Computed values

Formula; Symmetry; Case; experimental value; Functional; Remark; net spin moment [Bohr magnetons per atom]
orthorhombic Fe₆CoNi; #38; +1% (001) biaxial strain; -; vdW-DF; -; 2.2
cubic Zr₃VO₈; #221; P = 4 GPa; -; DFT-LDA; -; 0.1
tetragonal K₂CuFeH₆; #123; -; -; AM05; -; 0.2
orthorhombic FePb₂; #58; lattice fixed to that of FeSb₂; -; GGA-PBE; -; 0.5
orthorhombic FeNiB₂; #38; under uniaxial strain of +2.4% in the [010] direction; -; r2SCAN meta-GGA; -; 0.3
trigonal Pb₂V₂Te₅; #164; -; -; rSCAN; -; 0.5
cubic TaCo; #221; -; -; r2SCAN meta-GGA; not the ground state; 0.9
cubic Co₂NiSn; #225; -; -; DFT-LDA; -; 0.5
Bi3Fe3S8; R-3m; -; -; GGA-PBEsol; -; 0.9
B27 FeB; -; +1% (001) biaxial strain; unstrained FeB (beta-FeB type, Pnma): saturation moment per atom = 0.55 μB (4 K, magnetometry); GGA-PBE; -; 0.6
rhombohedral MnS; #166; -1.6% (0001) biaxial strain; -; GGA-PBE; -; 0.0
VOCl; Pmmn; -2.4% biaxial strain in the (001) plane, other dimensions held; -; rev-vdW-DF2; -; 0.7
triclinic H₁₂CuSnN₂O₆; #2; +1.5% (100) biaxial strain; -; rev-vdW-DF2; -; 0.0
orthorhombic CrFePtNi; #25; -; -; rSCAN; -; 0.0
rhombohedral VSTe; #160; P = 2 GPa; -; PBE+D3(BJ); -; 0.2
VSe2; -; sheet; -; HSE06 hybrid DFT; doubtful: the run may have ended in a false, metastable or unconverged electronic or spin state; 0.4